Simulation summary

| formula | space group | system | functional | remark | vacuum work function [eV] | experimental value |
|---|---|---|---|---|---|---|
| CoPdSi2 | #4 | (001) surface, 4.6 Å film | revPBE | - | 4.55 | - |
| PtPdSi2 | #31 | (100) surface, 5.3 Å film | DFT-PBEsol | - | 4.75 | - |
| ordered Ta0.5Nb0.5C | #187 | (11-20) surface, 9.2 Å film | DFT-PBEsol | - | 4.16 | - |
| Si3C2Sn | P3m1 | (11-20) surface, 7.0 Å film | DFT-PBE | - | 4.34 | - |
| Li2AgAl | #216 | (110) surface, 6.6 Å film | PBE+D4 | - | 3.72 | - |
| rhombohedral Sb | R-3m | (0001) surface, 14.7 Å film | PBE+D3(BJ) | - | 4.18 | Sb (R-3m): work function = 4.55 eV (polycrystal, preferred literature value) |
| ordered NiP0.5As0.5 | #187 | (11-20) surface, 7.0 Å film | DFT-PBEsol | - | 5.10 | - |
| fcc lanthanum | #225 | (001) surface, 15.4 Å film | DFT-PBEsol | - | 2.87 | La (P63/mmc): work function = 3.4 eV |
| Nb | Im-3m | (001) surface, 8.2 Å film | r2SCAN+SOC | - | 3.54 | work function = 4.02 eV (bcc, single crystal, (001) face) |
| body-centered tetragonal indium | - | (001) surface, 20.2 Å film | vdW-DF-cx | - | 4.04 | In (I4/mmm): work function = 4.12 eV |
| B20 MnSi | P213 | (001) surface, 8.9 Å film | DFT-PBEsol | - | 4.36 | - |
| carbon | - | 2D form, under +2% of biaxial strain in its plane | DFT-PBEsol | doubtful | 4.46 | - |
| Rh3Al | #194 | (0001) surface, 4.3 Å film | DFT-PBEsol | - | 4.90 | - |
| Co2NiSi6 | #139 | (100) surface, 7.6 Å film | DFT-PBEsol | - | 5.10 | - |
| 1T-titanium diselenide | - | 2D form, 5 layers | DFT (LDA) | - | 5.62 | - |
| BiCuSeO | #129 | (100) surface, 5.8 Å film | DFT (LDA) | - | 4.18 | - |